Calculated properties

We ran PET-OMat-S+D3(BJ) (machine-learned potential) on MoHfO$_5$ (Pm, No. 6) (+3% (001) biaxial strain) and found that its volume is 14.3 Å³/atom.
We ran DFT-PBE on Ru$_3$Pt$_2$ (I4/mmm, No. 139) (+1.6% (001) biaxial strain) and found that its volume is 14.7 Å³/atom.
In the lab, unstrained BiTe (P-3m1) shows a volume of 33.94 Å³/atom (diffraction). We ran PBE+D3(BJ) on tsumoite (bismuth monotelluride) (-0.8% (0001) biaxial strain) and found that its volume is 33.4 Å³/atom.
We ran DFT (LDA) on magnesium silicon nitride (R-3m, No. 166) and found that its volume is 8.2 Å³/atom.
We ran MACE-MPA-0 (machine-learned potential) on InGaSeTe (Ima2) (+1.5% biaxial strain in the (001) plane) and found that its volume is 30.0 Å³/atom.
We ran DFT-PBE on ordered Ta$_{0.75}$Nb$_{0.25}$C (P4/mmm, No. 123) and found that its volume is 11.2 Å³/atom.
We ran DFT-PBEsol on NbTiO$_4$ (Cmmm, No. 65) and found that its volume is 11.0 Å³/atom.
When AlIn$_2$PSb$_2$ (C2/m, No. 12) (2 GPa) is calculated with DFT-PBE, the volume is 25.3 Å³/atom.
In the lab, Bi2STe2 (R-3m) at ambient pressure shows a volume of 32.29 Å³/atom (diffraction). When Bi2STe2 (R3m) (at 3 GPa) is calculated with PBE+D3(BJ), the volume is 28.6 Å³/atom.
When ZnAl2PbO6 (P-6m2) is calculated with DFT-PBE, the volume is 11.9 Å³/atom.
When Zn$_4$CuFe$_3$ (Im-3m, No. 229) is calculated with DFT-PBEsol (remark: not the ground state), the volume is 12.1 Å³/atom.
When MgZnSe2 (P63mc) (P3m1 order with 50% unlike pairs) is calculated with MACE-MPA-0+D3(BJ) (machine-learned potential), the volume is 24.5 Å³/atom.
Measurements on PbTiO3 (P4mm) find a volume of 12.62 Å³/atom (298 K, diffraction). When tetragonal lead titanium oxide is calculated with SCAN (remark: doubtful: it relaxed to a cell whose proportions differ from the given one's by over 8%), the volume is 12.7 Å³/atom.
When NiPdSi (F-43m, No. 216) is calculated with PET-OMat-S (machine-learned potential), the volume is 14.6 Å³/atom.
We ran Stillinger-Weber (force field) on ordered Hg$_{0.25}$Zn$_{0.75}$S (Cm, No. 8) and found that its volume is 21.2 Å³/atom.
Measurements on TaC (Fm-3m) find a volume of 11.04 Å³/atom (diffraction). We ran DFT-PBEsol on zinc blende tantalum monocarbide and found that its volume is 13.8 Å³/atom.